{"compound": "Pb₂CdSn₂S₅ (lead cadmium tin sulfide)", "space_group": "R3̄m", "system": "+0.75% equibiaxial strain in (0001)", "method": "PET-MAD-S 1.6 (machine-learned potential)", "volume [Å³ per atom]": 24.8}
{"compound": "SiSSe", "space_group": "Ima2", "system": "+1% equibiaxial strain in (010)", "method": "HSE06+D3", "volume [Å³ per atom]": 28.7}
{"compound": "In₅NAs₄", "space_group": "Imm2", "method": "GFN1-xTB (tight binding)", "volume [Å³ per atom]": 24.9}
{"compound": "Mg₂YIn₅O₂ (magnesium yttrium indium oxide)", "space_group": "I4/mmm", "method": "MACE-MPA-0 (machine-learned potential)", "volume [Å³ per atom]": 22.2}
{"compound": "BaAgZn2Ga", "space_group": "Imm2", "system": "at 2 GPa", "method": "vdW-DF2", "volume [Å³ per atom]": 25.0}
{"compound": "ordered PtZr₀.₅Ti₀.₅S₂Se₂", "space_group": "C2/m", "method": "HSE06+D3(BJ)", "volume [Å³ per atom]": 19.6}
{"compound": "SrHfF₆ (strontium hafnium fluoride)", "space_group": "Fm3̄m", "system": "initially in the Fm-3m phase", "method": "r2SCAN+D3(BJ)-ATM", "volume [Å³ per atom]": 21.5, "expt.": "SrHfF6 (P21/c): volume 15.94 Å³/atom (293 K, diffraction)"}
{"compound": "Sr₃Al₂As₄ (strontium aluminum arsenide)", "space_group": "C2/c", "method": "PBEsol", "volume [Å³ per atom]": 26.3}